Within DFT (PBE), ordered W<sub>0.5</sub>Mo<sub>0.5</sub> (Cmmm) ((001) plane strained biaxially by -4.5%) is found to have a frequency of the lowest Γ-point optical mode (negative values denote imaginary frequencies) of 137.7 1/cm.
Within r2SCAN meta-GGA, anatase HfO2 (I41/amd) (+0.5% biaxial strain in the (001) plane) is found to have an E(ε) − E(0) of 0.605 meV atom⁻¹ and a mean in-plane normal stress in the tension-positive convention of 1.534 GPa.
La3Sn (Pm-3m) was studied in DFT (PBE) (remark: without LO-TO splitting), where its ω<sub>max</sub>(Γ) equals 103 1/cm.
Within DFT (PBEsol), ordered Hf<sub>0.5</sub>Ti<sub>0.5</sub>O<sub>2</sub> (Pmn2<sub>1</sub>) ((010) plane strained biaxially by -1.2%) (remark: doubtful) is found to have an E(ε) − E(0) of 3.329 meV atom⁻¹.
SiO2 (P1) (-1% biaxial strain in the (001) plane) was studied in DFT (PBEsol) (remark: doubtful), where its directionally averaged hole effective mass (harmonic mean) equals 5.072 m_e.
the Pd-Al compound Pd<sub>3</sub>Al (Pm-3m) was studied in DFT (PBEsol), where its calculated density equals 10.06 g/cm³, its ⟨d<sub>NN</sub>⟩ equals 2.724 Å, its a-axis lattice constant equals 3.852 Å and its average of the 12 shortest interatomic distances from the Pd site equals 2.724 Å.
Within CHGNet 0.3.0 (machine-learned potential), Ta2Nb2CN3 (I4/mmm) (at 5 GPa) is found to have a V/N of 11 Å³/atom.
Within DFT (PBEsol), MnFe4Co5 (P2/m) (remark: doubtful) is found to have a formation energy from the elements of 0.1 eV/atom.
Within DFT (PBEsol), ordered PbZr<sub>0.5</sub>Ti<sub>0.5</sub>O<sub>3</sub> (P4mm) (remark: doubtful: it includes the strain energy of another functional's geometry) is found to have an energy difference ΔE with respect to the Amm2 phase of -10.31 meV atom⁻¹.
Within rev-vdW-DF2, TaSi3C2Ge2 (P3m1) is found to have a calculated density of 6.034 g/cm³, a ⟨d<sub>NN</sub>⟩ of 2.068 Å, an a-axis lattice constant of 3.135 Å, a lattice parameter c of 14.04 Å and a mean first-shell distance ⟨R⟩ for the Ta site of 2.314 Å.
Within DFT-LDA, the Mg-Bi compound Mg<sub>2</sub>Bi (P-6m2) is found to have an incompressibility of 41 GPa.
Within PBEsol+D3, Ba<sub>2</sub>Zn<sub>3</sub>As<sub>2</sub>O<sub>2</sub> (I4/mmm) ((100) plane strained biaxially by -3%) is found to have an E(ε) − E(0) of 15.14 meV atom⁻¹ and a mean in-plane normal stress in the tension-positive convention of -4.702 GPa.
In<sub>2</sub>Ga<sub>2</sub>Al<sub>3</sub>P<sub>7</sub> (indium gallium aluminum phosphide) (I-4m2) (-3% uniaxial deformation along [001]) was studied in SevenNet-l3i5 (machine-learned potential), where its E(ε) − E(0) equals 4.400 meV atom⁻¹ and its σ (uniaxial, tension positive) equals -2.026 GPa.
Within DFT (PBE), RuCoSi<sub>4</sub> (ruthenium cobalt silicide) (P4/mmm) (P = 12 GPa) is found to have an a-axis lattice constant of 3.653 Å, a lattice parameter c of 5.889 Å, a calculated density of 5.755 g/cm³, a ⟨d<sub>NN</sub>⟩ of 2.290 Å, a shortest Ru–neighbor distance in the first coordination shell of 2.436 Å and a longest Ru bond length in the first coordination shell of 2.436 Å.
Experiment gives CuSn (P63/mmc) a volume of 19.33 Å³/atom (diffraction). the Cu-Sn compound CuSn (R-3m) was studied in PBE+SOC, where its V/N equals 19 Å³/atom.
Within HSE06@PBE, a 2D form of ordered W<sub>0.5</sub>Mo<sub>0.5</sub>O<sub>3</sub> (isotropic in-plane strain of +1.6%) is found to have a theoretical lowest direct bandgap of 4.324 eV.
Within DFT (PBEsol), V<sub>3</sub>AlC<sub>2</sub> (vanadium aluminum carbide) (P6<sub>3</sub>/mmc) is found to have a calculated density of 5.281 g/cm³, a ⟨d<sub>NN</sub>⟩ of 2.119 Å, an a-axis lattice constant of 2.886 Å, a lattice parameter c of 17.77 Å and a mean first-shell distance ⟨R⟩ for the V site of 2.025 Å.
TiNiSi<sub>2</sub> (titanium nickel silicide) (P4/mmm) ((001) plane strained biaxially by +3%) was studied in DFT-LDA, where its V/N equals 13 Å³/atom.
Li<sub>6</sub>Cl<sub>5</sub>I (Cmmm) was studied in PET-OMat-S (machine-learned potential), where its V/N equals 19 Å³/atom.
Within PET-OMat-S (machine-learned potential), SnGeTe2 (Pm) (+3% biaxial strain in the (001) plane) is found to have an E(ε) − E(0) of 12.94 meV atom⁻¹ and a mean in-plane normal stress in the tension-positive convention of 1.972 GPa.
A 2D form of ordered Sn<sub>3</sub>Mg<sub>0.5</sub>Zn<sub>0.5</sub>O<sub>4</sub> (isotropic in-plane strain of +4%) was studied in DFT (PBEsol), where its ⟨d<sub>NN</sub>⟩ equals 2.134 Å and its distance between the outermost atomic planes equals 2.256 Å.
ordered Ge<sub>0.5</sub>Si<sub>0.5</sub>C (R3m) was studied in DFT (PBEsol), where its static dielectric constant equals 11.
Within r2SCAN meta-GGA, Ca<sub>2</sub>SiN<sub>2</sub>Cl<sub>2</sub> (C2/m) (P = 2 GPa) is found to have a V/N of 19 Å³/atom.
ordered In<sub>0.75</sub>Ga<sub>0.25</sub>Te<sub>0.5</sub>Se<sub>0.5</sub> (F222) (+2% uniaxial deformation along [001]) was studied in WC, where its V/N equals 29 Å³/atom.
the Mg-Pb compound MgPb (Pmma) ((001) plane strained biaxially by -1.5%) was studied in EAM (force field) (remark: doubtful: it relaxed to a cell whose proportions differ from the given one's by over 8%), where its E(ε) − E(0) equals 2.194 meV atom⁻¹ and its mean in-plane normal stress in the tension-positive convention equals -0.935 GPa.
Within DFT (PBEsol), Ti<sub>2</sub>HfCN<sub>2</sub> (Imm2) (+0.5% uniaxial deformation along [100]) is found to have a longest Ti bond length in the first coordination shell of 2.214 Å and an avg. transverse strain ε<sub>T</sub> of -0.113 %.
Within DFT (PBE), ScNb3 (P2/m) (-1% uniaxial strain along [100]) (remark: doubtful) is found to have an E(ε) − E(0) of 0.410 meV atom⁻¹.
Within DFT (PBEsol), NbTi<sub>3</sub>O<sub>8</sub> (niobium titanium oxide) (Immm) is found to have a V/N of 11 Å³/atom.
RuPtNiSi6 (P3m1, #156) was studied in revPBE, where its electronic density of states near the Fermi level (within about 0.2 eV) equals 0.253 states/eV per atom.
PbSi<sub>5</sub> (lead silicide) (P3m1) was studied in DFT (PBEsol), where its formation energy from the elements equals 0.2 eV/atom.
In experiments on unstrained CeO2 (cubic fluorite, Fm-3m), the highest zone-centre phonon is 464 cm⁻¹ (ceramic, 300 K, Raman scattering). Within PET-OMat-S (machine-learned potential), cubic CeO<sub>2</sub> (+2% uniaxial deformation along [110]) (remark: without LO-TO splitting) is found to have an ω<sub>max</sub>(Γ) of 419 1/cm.
Within DFT (PBE), Ga3AlAs4 (Amm2) (at 4 GPa) (remark: without LO-TO splitting) is found to have an ω<sub>max</sub>(Γ) of 374 1/cm.